First-principles data

- CuCd6InO8 (P-42m), neutral O vacancy (next to 3 Cd and 1 Cu), 32-atom cell, from the pure elements: DFT-HSE06 (remark: doubtful: it includes the strain energy of another functional's geometry) E_f 1.81 eV
- sodium yttrium silver iodide (Na2YAgI6) (R3, rhombohedral), neutral Na(i) center, calculated in a cell of 30 atoms: DFT-HSE06 (remark: doubtful) total magnetization of the cell 1 μB
- SnH2F2 (P2_1, monoclinic), In(Sn) center, 1 out of 6: HSE06+D3(BJ) (remark: doubtful: it includes the strain energy of another functional's geometry) energy of substitution 1.09 eV
- Nb3Mo2 (I4/mmm): rev-vdW-DF2 density of states within about 0.4 eV of the Fermi energy 0.825 states/eV per atom
- Sr-Zn-Sn compound Sr3Zn2Sn4 (C2/m, monoclinic): DFT-PBEsol (remark: without LO-TO splitting) maximum zone-center phonon frequency (no LO-TO splitting) 167 cm-1
- Co-Au-Al compound CoAu3Al6 (P3m1, trigonal), (11-20) face, 4.2-Å-thick slab: DFT-r2SCAN density of states within about 0.2 eV of the Fermi energy 0.483 states/eV per atom
- Cu8Se (I4/mmm), (100) surface, 3.9 Å film: optPBE-vdW (remark: doubtful) density of states within about 0.2 eV of the Fermi energy 0.340 states/eV per atom
- magnesium boride (Mg2B) (C2/m, monoclinic), (010) face, 9.4-Å-thick slab: DFT-PBEsol specific surface energy 1.26 J/m^2
- Hf-Ti-Au compound HfTiAu2 (C2/m, monoclinic): DFT-r2SCAN density 14.19 g cm⁻³, average nearest-neighbor distance 2.849 Å, unit cell dimension a 9.363 Å, unit-cell edge length b 6.264 Å, lattice constant c 6.793 Å, lattice parameter β (conventional cell) 133.2 deg
- SnSi7C2 (Cm, monoclinic), neutral V(Si) center (site 2 of 7), calculated in a cell of 30 atoms: HSEsol density of states within about 0.4 eV of the Fermi energy 0.048 states/eV per atom
- cadmium zinc oxide (CdZn7O8) (P3m1, trigonal), Ga(Cd) center, 1 out of 4: DFT-HSE06 computed energy of the lowest unoccupied state relative to the highest occupied state 0.000 eV
- hafnium tantalum niobium carbide (HfTa2NbC4) (Pmm2, orthorhombic), neutral V(Nb) center, calculated in a cell of 32 atoms: r2SCAN+SOC (remark: doubtful) density of states within about 0.4 eV of the Fermi energy 0.252 states/eV per atom
- PdCuZnAl (F-43m), (110) surface, 4.2 Å film: r2SCAN+SOC (remark: doubtful: the k-mesh, or the interpolation on it, may be too coarse) density of states within about 0.2 eV of the Fermi energy 0.521 states/eV per atom
- cubic BaF2 (Fm-3m): DFT-PBEsol bulk modulus 62 GPa [lab value: bulk modulus = 58.06 GPa (298 K, ultrasonic)]
- Sc2Zn3Si (Fmmm), neutral Sc vacancy (next to 2 Sc, 2 Si and 10 Zn), 36-atom cell: DFT-PBEsol density of states within about 0.4 eV of the Fermi energy 0.531 states/eV per atom
- copper cobalt nickel oxide (CuCoNiO4) (Imma, orthorhombic), neutral V(Cu) center, 28-atom cell, μ_i = μ_i(pure element): SCAN+rVV10 (remark: doubtful: it includes the strain energy of another functional's geometry) E_f 1.93 eV
- lanthanum scandium bismuth oxide (LaScBi2O6) (R3, rhombohedral), Si(Bi) center (site 2 of 2), 1 out of 6: PET-OMat-S (machine-learned potential) (remark: doubtful: the cells may differ in a second way, such as a distortion that only some of them made, so their differences needn't come from the stated change) energy of substitution -3.03 eV
- zinc barium copper oxide (ZnBa2CuO4) (P4/mmm, tetragonal): MACE-MPA-0 (machine-learned potential) V/N 18.1 A^3/atom
- Ca-La-Co-Bi compound CaLa2CoBi (P2/m, monoclinic), Ce(La) center, 1 out of 12: MACE-MPA-0 (machine-learned potential) energy of substitution -0.06 eV
- Pt-Ni compound Pt3Ni4 (R3m, rhombohedral): PET-OMat-S (machine-learned potential) V/N 13.2 A^3/atom
- cobalt aluminum silicide (CoAlSi) (F-43m, cubic), neutral Co(Al) center, calculated in a cell of 24 atoms: DFT (LDA) density of states within about 0.4 eV of the Fermi energy 0.607 states/eV per atom
- hafnium tungsten iridium oxide (Hf2WIrO8) (Cmmm, orthorhombic), neutral O(i) center, calculated in a cell of 24 atoms: DFT-HSE06 computed largest E_g near the Fermi energy 2.218 eV, computed energy of the lowest unoccupied state relative to the highest occupied state 2.218 eV, total magnetization of the cell 0.000 μB, maximum atom-resolved spin moment 0.000 μB
- Ba2CaB2Se2S4 (P-1): PET-OMAD-S (machine-learned potential) polycrystalline shear wave velocity 2.112 km/s, Θ_D (elastic) 242.2 K
- Ru-Co-Cu-Al compound RuCo2CuAl4 (I4/mmm, tetragonal): DFT-r2SCAN V/N 12.2 A^3/atom